DFT results

Formula  Symmetry  Case  Functional  Remark  Result  measured
BaPd(IO<sub>3</sub>)<sub>4</sub>  P1  on the r2SCAN structure  G0W0@r2SCAN, plus r2SCAN's shift by spin-orbit coupling  -  theoretical band gap 4.08 eV  band gap 1.97 eV (UV-vis diffuse reflectance)
FeSi-type CoSi  -  -  PBE  -  formation energy -0.60 eV per atom  formation enthalpy -100.4 kJ/mol (298 K)
Y<sub>3</sub>Sc<sub>2</sub>Al<sub>3</sub>O<sub>12</sub> garnet  -  -  HSE06  -  theoretical band gap 6.13 eV  band gap 6.0 eV (garnet, 298 K)
HfAg  P4/nmm  -  PBEsol  -  formation energy -0.15 eV per atom  -
PrPt  Pnma  -  BEEF-vdW  -  lattice constant a 7.423 Å; lattice constant b 4.697 Å; lattice constant c 5.814 Å  -
eulytite (Bi<sub>4</sub>Si<sub>3</sub>O<sub>12</sub>)  -  -  HSE06+D3  -  theoretical band gap 5.42 eV  optical gap 4.35 eV (single crystal, transmission cut-off wavelength)
LaAu  Pnma  -  r2SCAN0  -  lattice constant a 7.717 Å; lattice constant b 4.956 Å; lattice constant c 5.808 Å  a = 7.605 Å (single crystal, 295 K, single-crystal X-ray diffraction, on the paper's own axes)
gamma-Ge<sub>3</sub>N<sub>4</sub>  Fd-3m  -  r2SCAN0  -  theoretical band gap 4.59 eV  -
orthorhombic YFeO<sub>3</sub>  -  -  PBE+U  -  electronic permittivity 6.28  -
Sr  Fm-3m  -  vdW-DF3-opt2  -  volume 51.8 Å³ per atom  volume 56.32 Å³/atom (diffraction)
Gd<sub>4</sub>GaSbS<sub>9</sub>  Aea2  -  vdW-DF2  -  formation energy -1.69 eV per atom  -
cubic Ba<sub>2</sub>YTaO<sub>6</sub>  -  -  r2SCAN, corrected for spin-orbit coupling  -  formation energy -3.48 eV per atom  -
KInS<sub>2</sub>  C2/c  -  optB88-vdW  -  lattice constant a 11.068 Å; lattice constant b 11.066 Å; lattice constant c 15.041 Å; cell angle β 100.81 degrees  -
YVO4  I41/amd  -  MS2  -  theoretical band gap 3.27 eV  optical gap 4.0 eV (approximate absorption edge)
CsCl-type PdAl  -  -  MS2  -  volume 14.1 Å³ per atom  -
galena (PbS)  Fm-3m  -  HSEsol  -  theoretical least direct gap 0.60 eV  smallest direct gap 0.41 eV (rocksalt, 300 K, direct)
Cr<sub>2</sub>GeC MAX phase  -  -  PBE+D3  in its own antiferromagnetic order  net magnetic moment 0.00 μB per atom  -
WTe2  Pmn21  -  r2SCAN, corrected for spin-orbit coupling  -  formation energy -0.10 eV per atom  formation enthalpy -38 kJ/mol (single crystal, 298.15 K, fluorine combustion calorimetry)
BaV2O5(SeO3)  Pnma  -  r2SCAN+D3  -  theoretical band gap 2.13 eV  band gap 2.13 eV (powder, UV-vis diffuse reflectance)
ZnTe  F-43m  -  revTPSS  -  volume 28.5 Å³ per atom  volume 28.22 Å³/atom (diffraction)
ThSi  Pnma  -  r2SCAN  -  formation energy -0.72 eV per atom  formation enthalpy -126 kJ/mol (298 K)
zircon-type EuVO<sub>4</sub>  -  -  BLYP  -  net magnetic moment 1.00 μB per atom  -
α-TeO2  P41212  -  vdW-DF2  -  formation energy -1.13 eV per atom  formation enthalpy -325.5 kJ/mol (298 K)
CrF2  P21/c  -  r2SCAN0  in its own antiferromagnetic order  net magnetic moment 0.00 μB per atom  -
Al2Mo3O12  P21/c  -  revPBE+D3  D3 may have made this false  lattice constant a 15.396 Å; lattice constant b 8.969 Å; lattice constant c 15.316 Å; cell angle β 109.46 degrees  -
LuFe<sub>2</sub>O<sub>4</sub>  R-3m  -  vdW-DF-cx  -  volume 11.9 Å³ per atom  volume 12.34 Å³/atom (diffraction)
CdI2-type GeI<sub>2</sub>  P-3m1  -  HSE06  -  theoretical least direct gap 2.95 eV  band gap 2.59 eV (optical measurement)
bixbyite Y<sub>2</sub>O<sub>3</sub>  -  -  r2SCAN0  -  formation energy -3.92 eV per atom  formation enthalpy -1907 kJ/mol (298 K)
V4O7  P-1  -  HSE06+D3  -  Debye temperature 709 K  Debye temperature 729 K
α-CsCl  Pm-3m  -  LAK  without LO-TO splitting  highest zone-center phonon frequency 104 cm⁻¹  CsCl (Pm-3m): highest zone-centre phonon 101 cm⁻¹ (film, far-infrared transmission)
CaC2-type BaO<sub>2</sub>  -  -  B3LYP  -  theoretical least direct gap 4.27 eV  -
cubic SrTiO3  Pm-3m  -  r2SCAN0  -  lattice constant a 3.881 Å  a = 3.9 Å (cubic)